CdGeP2 chalcopyrite was studied in rVV10, where its calculated electronic band gap equals 0.7 eV. Experiment gives it a band gap of 1.8 eV.
Within r2SCAN, monoclinic Bi2Sb2Se3Te3 (#8) (4.5 GPa) is found to have a calculated electronic band gap of 0.2 eV.
tetragonal BaMnSb2 (#139) (under biaxial strain of -0.5% in the (001) plane) was studied in PBE, where its magnetization M equals 0.0 μB/atom.
cubic MgIr2O4 (#227) was studied in PBE, where its electron effective mass equals 0.54 m0.
Within LDA, trigonal VSSe (#156) is found to have a calculated electronic band gap of 0.0 eV.
tetragonal RbCuMnN2 (#115) (at the lattice parameters of RbCuTaN2) was studied in SCAN, where its electronic density of states near the Fermi level (within about 0.2 eV) equals 0.290 states/eV per atom, its spin polarization near the Fermi level equals 96.75 % and its largest local magnetic moment (spin contribution) equals 3.618 μ_B.
Within r2SCAN, tetragonal AlZr2NbO8 (#82) is found to have an average volume per atom of 11 Å3/atom.
GeSi3O8 (P-4) (+0.8% biaxial strain in the (001) plane) was studied in PBE, where its electron effective mass equals 1.04 m0.
Within PBEsol, monoclinic SnWO5 (#8) is found to have a min. optical phonon freq. at Γ (imag. as negative) of 55.23 cm-1.
Within LDA, ZrCo2 (Fd-3m) is found to have an a-axis length of 6.741 Å, a theoretical density of 9.069 g cm⁻³ and an average distance from each atom to its closest neighbor of 2.520 Å. Measurements on it find a = 6.9 Å (C15) and a density of 8.46 g/cm³.
LiNbO3 (Pna21) (+2.4% biaxial strain in the (001) plane) was studied in PBEsol (remark: doubtful), where its electron effective mass equals 0.64 m0.
Within PBE, orthorhombic Fe7NiB4 (#38) (2.5 GPa) is found to have an a-axis length of 4.209 Å, a unit cell dimension b of 7.100 Å, a unit-cell edge length c of 7.138 Å, a theoretical density of 7.673 g cm⁻³, an average distance from each atom to its closest neighbor of 2.114 Å and a shortest bond length from Fe to its first coordination sphere of 2.135 Å.
monoclinic Mg2GeSiN4 (#4) was studied in PBE+D3(BJ), where its electron effective mass equals 0.30 m0.
Within LDA, tetragonal CuSe (#129) ((001) in-plane biaxial strain of +2.4%, no out-of-plane cell relaxation) is found to have a min. optical phonon freq. at Γ (imag. as negative) of 93.54 cm-1.
L12 Pt3Sn (#221) (2 GPa) was studied in r2SCAN, where its average volume per atom equals 16 Å3/atom. In the lab, Pt3Sn (Pm-3m) at ambient pressure shows a volume of 16.00 Å³/atom (diffraction).
Within HSEsol, trigonal Zr2GeO6 (#164) is found to have a calculated smallest direct gap of 3.671 eV.